Q: What does HSE06 give for Si_Ni in spinel nickel germanate (1 in 8)?
A: The lattice parameter a is 8.200 Å, the mean dopant–neighbour distance over the 6 closest atoms is 1.808 Å and the relative change in volume per atom is -1.184 %.

Task: estimate the PBEsol result for Fe4CoNi11 (space group C2/m).
Answer: lattice parameter a 8.576 Å, b lattice parameter 4.919 Å and cell length c 8.564 Å

Q: What does PET-OMat-S (machine-learned potential) give for the (100) surface of NbSi2C3 (space group Imm2) (9.4 Å film)?
A: The surface energy per unit area is 1.8 J/m².

Q: What does PBEsol give for Si_Ge (3-fold site) in UFeGe (space group P2_1/m) (1 in 8)?
A: The lattice parameter a is 6.675 Å, the b lattice parameter is 4.345 Å, the cell length c is 6.818 Å, the mean dopant–neighbour distance over the 3 closest atoms is 2.430 Å and the relative change in volume per atom is -0.622 %.

Q: What does r2SCAN give for a (11-20)-oriented surface of Mn2AuN (space group R-3m) (7.2 Å film) (remark: doubtful: it includes the strain energy of another functional's geometry)?
A: The surface energy per unit area is 1.5 J/m².

Task: estimate the r2SCAN+D3(BJ) result for a 2D sheet of Hf2ZrS4Se2 (space group C2) (1 layer) (remark: doubtful).
Answer: effective mass of electrons 0.45 m₀

Q: What does r2SCAN+SOC give for a neutral Zr vacancy in ZrAuCu4 (space group F-43m) (24-atom cell, from the pure elements)?
A: The E_f is 3.3 eV.

Task: estimate the HSE12 result for Sb substituting for Ni in Ni2B (space group I4/mcm) (1 in 16).
Answer: D(E) averaged from about 0.4 eV below to about 0.4 eV above EF 0.236 states/eV per atom

Q: What does HSE06 give for AgCdGaTeSe2 (space group Cc)?
A: The theoretical density is 5.646 g/cc, the mean nearest-neighbour (NN) spacing is 2.534 Å, the lattice parameter a is 7.529 Å, the b lattice parameter is 12.92 Å, the cell length c is 7.497 Å and the angle β between the conventional lattice vectors a and c is 111.8 degrees.

Q: What does r2SCAN give for neutral V_Ca (12-fold site) in Ca4Ir (space group Pm-3m) (40-atom cell)?
A: The mean outward displacement of first-shell atoms from the defect site is -0.028 Å and the maximum host-atom displacement is 0.028 Å.

Q: What does HISS give for Mo_As in famatinite-type Cu3AsSe4 (1 in 4)?
A: The D(E) averaged from about 0.4 eV below to about 0.4 eV above EF is 0.086 states/eV per atom.

Q: What does HISS give for neutral Cl_Au in a sheet of silver tetrachloroaurate (36-atom cell)?
A: The calculated width of the largest electronic gap close to EF is 3.048 eV and the calculated occupied-unoccupied gap is 3.048 eV.

Q: What does r2SCAN+D4 give for Ba4Ca5Se3Te6 (space group C2) (remark: doubtful: it includes the strain energy of another functional's geometry)?
A: The enthalpy of formation is -2.1 eV atom⁻¹.

Q: What does DSH give for Sn substituting for As in Ag2AlAsS4 (space group P1) (1 in 4)?
A: The cell spin magnetic moment is 1 μB and the max. atomic spin moment ms is 0.235 μB.

Q: What does PBEsol give for FeCo5Zn2 (space group I4/mmm)?
A: The compression modulus is 195 GPa.

Q: What does r2SCAN give for the (110) surface of Zr4TiC5 (space group I4/mmm) (4.6 Å film)?
A: The D(E) averaged from about 0.2 eV below to about 0.2 eV above EF is 0.093 states/eV per atom.

Q: What does r2SCAN+D3(BJ)-ATM give for a neutral Bi-on-S antisite (site 2 of 3) in a sheet of Bi5SbS3Te6 (30-atom cell, from the pure elements) (remark: doubtful: it includes the strain energy of another functional's geometry)?
A: The E_f is 1.4 eV.

Q: What does r2SCAN give for TaNi2P2 (space group P-3m1)?
A: The enthalpy of formation is -0.7 eV atom⁻¹.

Q: What does r2SCAN give for a (10-10)-oriented surface of La3AgAl3Ge2 (space group P-62m) (6.3 Å film)?
A: The calculated Eg is 0.0 eV.

Task: estimate the MACE-MPA-0 (machine-learned potential) result for ScZrTi2P2 (space group I4mm).
Answer: C44 82.13 GPa, Poisson's ratio (Hill) 0.263, longitudinal wave velocity of the polycrystalline aggregate 7.086 km/s, polycrystalline transverse sound velocity 4.018 km/s and θD from the mean sound velocity 522.7 K

Q: What does r2SCAN give for the (100) surface of La3B2N4 (space group Immm) (5.4 Å film) (remark: doubtful: the cells may differ in a second way, such as a distortion that only some of them made, so their differences needn't come from the stated change)?
A: The D(E) averaged from about 0.2 eV below to about 0.2 eV above EF is 0.370 states/eV per atom.

Task: estimate the r2SCAN+SOC result for TiTa2Mo (space group Immm).
Answer: calculated Eg 0.0 eV

Task: estimate the PBEsol result for Ti_Sn in Sn6SiO8 (space group I-4m2) (1 in 12) (remark: doubtful: the moment doesn't fit the electron count, so bands are partly filled on this k-mesh).
Answer: cell spin magnetic moment 1.109 μB and max. atomic spin moment ms 0.444 μB

Task: estimate the HSE06 result for Ni10PbSiAs2 (space group I4/mmm).
Answer: enthalpy of formation -0.2 eV atom⁻¹

Task: estimate the rMS-RPBEl result for a neutral N vacancy (next to 3 Mo and 3 W) in TaW4MoN6 (space group P-6m2) (48-atom cell, from the pure elements) (remark: doubtful: it includes the strain energy of another functional's geometry).
Answer: E_f -0.5 eV

Task: estimate the r2SCAN+SOC result for a (100)-oriented surface of TiIr2Ga (space group I4/mmm) (8.1 Å film).
Answer: work function Φ 4.5 eV

Task: estimate the HSE06 result for Heusler Co2FeSi (remark: doubtful).
Answer: spin polarization near the Fermi level 99.86 %

Q: What does PBEsol give for Se_Br in matlockite-type BaFBr (1 in 8)?
A: The cell spin magnetic moment is 1 μB and the max. atomic spin moment ms is 0.682 μB.

Q: What does PBEsol give for neutral N_i in BaMg4In8 (space group C2/m) (26-atom cell, from the pure elements)?
A: The E_f is 0.3 eV.

As measured, undoped CuInTe2 (I-42d) has a band gap of 0.95 eV.
Q: What does PBEsol+D3(BJ) give for Se substituting for Cu in CuInTe2 (space group I-42d) (1 in 8)?
A: The calculated width of the largest electronic gap close to EF is 0.245 eV and the calculated occupied-unoccupied gap is 0.000 eV.

Task: estimate the PBEsol+DMFT result for a (100)-oriented surface of ZrNbSb (space group Pnma) (7.3 Å film).
Answer: largest local d moment surviving at long times in the paramagnet 0.461 μB, largest instantaneous d-shell moment m_inst 1.901 μB and quasiparticle mass enhancement factor m*/mb 1.188

Task: estimate the HISS result for neutral V_Mg in Mg2ZnGa9 (space group P4/mmm) (24-atom cell).
Answer: D(E) averaged from about 0.4 eV below to about 0.4 eV above EF 0.300 states/eV per atom